Boltzmann equation in r2SCAN, with Li's mass set to 28 run on LiY2AlO (space group P4/mmm), temperature: 300, mass of: Li, mass: 28.0 (remark: without scattering by electrons; metallic, and in good metals electrons carry most of the heat; the lattice part leaves out scattering by electrons, so may be too high) finished: mean lattice thermal conductivity at 300 K by the Boltzmann equation in r2SCAN, with one element's mass changed = 8.11 W/(m K), lattice thermal conductivity in its best direction at 300 K by the Boltzmann equation in r2SCAN, with one element's mass changed = 8.64 W/(m K), lattice thermal conductivity in its worst direction at 300 K by the Boltzmann equation in r2SCAN, with one element's mass changed = 7.07 W/(m K), ratio of the best direction's lattice thermal conductivity to the worst's at 300 K by the Boltzmann equation in r2SCAN, with one element's mass changed = 1.22, mean lattice thermal conductivity with one isotope of each element at 300 K by the Boltzmann equation in r2SCAN, with one element's mass changed = 8.34 W/(m K), lattice thermal conductivity along a at 300 K by the Boltzmann equation in r2SCAN, with one element's mass changed = 8.64 W/(m K)
DFT (r2SCAN) run on MgSe3Zn2 (space group Cc, no. 9) finished: density = 4.54 g/cm³, energy above competing phases = 13 meV/atom, cohesive energy = 3.09 eV/atom
r2SCAN+rVV10 run on AgInSSe (102) surface (space group I212121, no. 24) finished: surface energy = 0.5 J/m²
Boltzmann equation in the hybrid HSE06 run on defect chalcopyrite ZnGa2S4 (space group I-4) finished: share of the lattice thermal conductivity that is tunnelling between modes at 300 K by the Boltzmann equation in HSE06 = 0.00 %, ratio of the best direction's lattice thermal conductivity to the worst's at 300 K by the Boltzmann equation in HSE06 = 1.37, lattice thermal conductivity in its worst direction at 300 K by the Boltzmann equation in HSE06 = 13.77 W/(m K), mean width of the phonons, as a share of their frequency, at 300 K by the Boltzmann equation in HSE06 = 0.90 %, mean lattice thermal conductivity at 300 K by the Boltzmann equation in HSE06 = 15.48 W/(m K), mean lattice thermal conductivity in HSE06 at 300 K in grains of 20 nm = 2.53 W/(m K)
DFT (r2SCAN) run on H6MnSc2 (111) surface (space group Fm-3m, no. 225) finished: surface energy = 1.0 J/m²
hybrid DFT (HSE06) run on Cu2SiTe2S (space group Cmc21), temperature: 300 finished: lattice thermal conductivity along c at 300 K by the Boltzmann equation in HSE06 = 4.26 W/(m K)
r2SCAN, from the optical spectrum run on Hf5MgN6 (space group C2/m, no. 12) finished: plasma energy of the free electrons = 6.05 eV
r2SCAN+rVV10 run on Cd5Se4S (space group P3m1) finished: magnetic moment = 0.0 μB per atom
DFT (r2SCAN) run on BiCu3Mg2O6 (space group R-3c, no. 167) finished: density = 6.00 g/cm³, energy above competing phases = 92 meV/atom, cohesive energy = 4.36 eV/atom
DFT (r2SCAN) run on BiScZr2 (space group Cmcm, no. 63) finished: shear modulus = 37 GPa, Young's modulus = 97 GPa
DD-r2SCANH with spin-orbit coupling run on Ca2InO6Sb (space group P21/c, no. 14) finished: computed band gap = 5.3 eV; vs experiment: band gap 4.5 eV (powder, diffuse reflectance)
r2SCAN, from the Fermi surface run on InSnO2 (space group R-3m) finished: mean plasma frequency = 5.79 eV
Boltzmann equation in r2SCAN run on Cu2GaInSe4 (space group I-4, no. 82) finished: share of the lattice thermal conductivity that is tunnelling between modes at 300 K by the Boltzmann equation in r2SCAN = 2.00 %, ratio of the lattice thermal conductivity in r2SCAN at 300 K in the best direction to that in the worst = 1.02, lattice thermal conductivity in r2SCAN at 300 K in the worst direction = 6.41 W/(m K), mean width of the phonons, as a share of their frequency, in r2SCAN at 300 K = 2.4 %, mean lattice thermal conductivity at 300 K by the Boltzmann equation in r2SCAN = 6.47 W/(m K)
r2SCAN+rVV10 run on Pt3Te2 (space group Cmcm) finished: density = 14.05 g/cm³, energy above competing phases = 308 meV/atom, cohesive energy = 4.66 eV/atom, states at Fermi level = 0.56 per eV per atom
derived from AMSET without the carriers' screening of phonons (r2SCAN's bands fitted to HSE06's, with spin-orbit coupling), and from the phonons' Boltzmann equation (r2SCAN+rVV10) run on CaSc2Te4 (space group C2/m, no. 12), temperature: 300 finished: peak figure of merit with holes at 300 K for the calculated lattice = 0.0236
r2SCAN+rVV10 run on InGaAsP (space group I212121), (013) surface finished: surface energy = 0.9 J/m²
r2SCAN+D4 with the gap of HSE06 run on GeTe (space group Pnma) (remark: the shortest wavelength that was tried) finished: shortest wavelength at which a waveguide's dispersion is anomalous = 2156 nm
DFT (r2SCAN) run on C15 Fe2Sc (311) surface finished: work function = 3.7 eV
DFT (r2SCAN) run on Mg5Ga6 (space group Cmmm) finished: density = 4.14 g/cm³, energy above competing phases = 31 meV/atom, cohesive energy = 2.46 eV/atom, states at Fermi level = 0.26 per eV per atom
DFT (r2SCAN) run on CaO2V (space group R-3m, no. 166), start: r²SCAN finished: band gap of the r2SCAN run from which G0W0 starts = 2.01 eV
r2SCAN+rVV10 run on SSb4Sc5 (space group R-3m, no. 166) finished: bulk modulus = 77 GPa
DFT (r2SCAN) run on In4MnNi2 (112) surface (space group P4/mmm, no. 123) finished: surface energy = 1.0 J/m²
r2SCAN+rVV10 run on Se4Ta2Ti (space group C2/m, no. 12) finished: volume = 20 Å³ per atom
G₀W₀@r2SCAN, with spin-orbit coupling where it matters, averaged at 300 K, over all directions run on perovskite CaHfO3 finished: mean hole mass by G0W0 = 1.65 mₑ
perturbation theory (r2SCAN) run on GeO (space group P212121, no. 19) finished: electronic permittivity, as AMSET was given it = 6.4
r2SCAN+rVV10 run on PrRhIn4 (space group Cmcm), (150) surface finished: work function = 4.0 eV
Boltzmann equation in r2SCAN run on Cu2MgSnTe4 (space group I-42m) finished: share of the lattice thermal conductivity that is tunnelling between modes at 300 K by the Boltzmann equation in r2SCAN = 1.20 %, ratio of the best direction's lattice thermal conductivity to the worst's at 300 K by the Boltzmann equation in r2SCAN = 1.20, lattice thermal conductivity in its worst direction at 300 K by the Boltzmann equation in r2SCAN = 5.32 W/(m K), mean width of the phonons, as a share of their frequency, at 300 K by the Boltzmann equation in r2SCAN = 1.59 %, mean lattice thermal conductivity in r2SCAN at 300 K = 6.02 W/(m K)
DFT (r2SCAN) run on rock-salt InP (space group Fm-3m) finished: bulk modulus = 85 GPa; vs experiment: bulk modulus 130 GPa (6-coordinate, high-pressure phase)
phonons alone in r2SCAN, at 300 K run on Pd5Pt5Cu2 (space group C2/m) finished: mean free path of electrons at 300 K in r2SCAN = 7.5 nm
DFT (r2SCAN) run on Ag4Ga2La (space group Cmmm, no. 65) finished: density = 8.40 g/cm³, energy above competing phases = 36 meV/atom, cohesive energy = 3.33 eV/atom, states at Fermi level = 0.45 per eV per atom
DFT (r2SCAN) run on InSb2Te4 (space group R-3m, no. 166) finished: magnetic moment = 0.0 μB per atom
r2SCAN+U run on murdochite-type MnNi6O8 (remark: without LO-TO splitting) finished: highest zone-center phonon = 598 cm⁻¹